PET-OMAD-S (machine-learned potential) run on CsSb in P21/c finished: average volume per atom = 45 Å³ per atom; vs measured: CsSb (P212121): volume = 46.16 Å³/atom (diffraction)
MACE-MPA-0 (machine-learned potential) run on MnFe4PdPt2 in Pmmm, #47 finished: average volume per atom = 14 Å³ per atom
DFT (PBEsol) run on Ga4Al3SbAs6 in R3m finished: average volume per atom = 24 Å³ per atom
DFT (r2SCAN) run on Hf6Zn4InPb in I4/mmm, #139, +1% biaxial strain in the (001) plane finished: average volume per atom = 19 Å³ per atom
HSE06+D3 run on C10H8N2S2 in P2_1/c, #14 finished: average volume per atom = 11 Å³ per atom; vs measured: volume = 10.94 Å³/atom (153 K, diffraction)
hybrid DFT (HSE06) run on ScTaNi4Ga2 in P-6m2 finished: average volume per atom = 14 Å³ per atom
DFT (PBEsol) run on Pb4Sn3Se2Te5 in R3m, #160, -2.25% biaxial strain in the (0001) plane finished: average volume per atom = 30 Å³ per atom
rVV10 run on C6H14N4O4Te2 in P-1, at 1 GPa finished: average volume per atom = 11 Å³ per atom
MS2 run on Hg3ZnS2Se2 in Cmm2, #35 finished: average volume per atom = 26 Å³ per atom
DFT (r2SCAN) run on MgRuCo2C in P4/mmm, #123, -1.5% biaxial strain in the (001) plane (remark: doubtful) finished: average volume per atom = 11 Å³ per atom
OFR2 run on SrPd2GaAl in I-4m2 finished: average volume per atom = 20 Å³ per atom
r2SCAN+D3(BJ) run on SnPtSSe3 in Cm, #8 finished: average volume per atom = 23 Å³ per atom
DFT-LDA run on RuInF6 in R-3m, #166 (remark: not the ground state; doubtful) finished: average volume per atom = 12 Å³ per atom
hybrid DFT (HSE06) run on SrNiH6 in R-3m finished: average volume per atom = 9 Å³ per atom
HSE06+D3(BJ) run on C24H12Cl4N4O2S8 in P-1, #2, at 0.5 GPa finished: average volume per atom = 12 Å³ per atom; vs measured: C24H12Cl4N4O2S8 (P-1) at ambient pressure: volume = 13.26 Å³/atom (293 K, diffraction)
HSE03 run on Ca2LaIr in Cmcm, #63 finished: average volume per atom = 32 Å³ per atom
hybrid DFT (HSE06) run on plutonium antimonide (PuSb) in P4/mmm, #123 (remark: doubtful: it relaxed to a cell whose proportions differ from the given one's by over 8%) finished: average volume per atom = 28 Å³ per atom; vs measured: PuSb (Fm-3m): volume = 30.15 Å³/atom (diffraction)
PET-MAD-S 1.6 (machine-learned potential) run on TaPd in P4/nmm, #129, -1.5% biaxial strain in the (001) plane finished: average volume per atom = 16 Å³ per atom
PET-OMat-S (machine-learned potential) run on IrCoZnGa in F-43m finished: average volume per atom = 13 Å³ per atom
rVV10 run on C6H6N2O5 in P2_1/c, #14, at 4 GPa finished: average volume per atom = 8 Å³ per atom; vs measured: C6H6N2O5 (P21/c) at ambient pressure: volume = 10.14 Å³/atom (150 K, diffraction)
SG4 run on Ca3Au2Zn2Sb4 in P-3m1 finished: average volume per atom = 25 Å³ per atom
DFT-LDA run on Mg2YPO6 in R3, #146 finished: average volume per atom = 10 Å³ per atom
DFT (r2SCAN) run on Hf2ScN in P6_3/mmc, #194 finished: average volume per atom = 18 Å³ per atom
DFT-LDA run on Li9NSe3 in Pm-3m, #221 finished: average volume per atom = 13 Å³ per atom
rVV10 run on TaSnTeS2Se in Cm, #8 finished: average volume per atom = 27 Å³ per atom
DFT (r2SCAN) run on CaSb4 in P21/c finished: average volume per atom = 37 Å³ per atom
DFT (r2SCAN) run on Fe6AlSnC2 in I4/mmm, #139 finished: average volume per atom = 11 Å³ per atom
DFT (PBEsol) run on La9Fe2Sn3 in P-3m1, #164 finished: average volume per atom = 29 Å³ per atom
DFT (PBEsol) run on AmCl2 in P2_1/c, #14 (remark: doubtful) finished: average volume per atom = 26 Å³ per atom
PET-MAD-S 1.6 (machine-learned potential) run on copper zinc tin sulphide (Cu2ZnSnS4) in Fmm2, #42 finished: average volume per atom = 20 Å³ per atom; vs measured: Cu2ZnSnS4 (I-4): volume = 20.02 Å³/atom (293 K, diffraction)
DFT (r2SCAN) run on MoCo4Al5 in P4/mmm, #123, -2.4% biaxial strain in the (001) plane finished: average volume per atom = 12 Å³ per atom
DFT (PBEsol) run on Ti2Rh8Zn3InGa2 in I4/mmm, #139 finished: average volume per atom = 14 Å³ per atom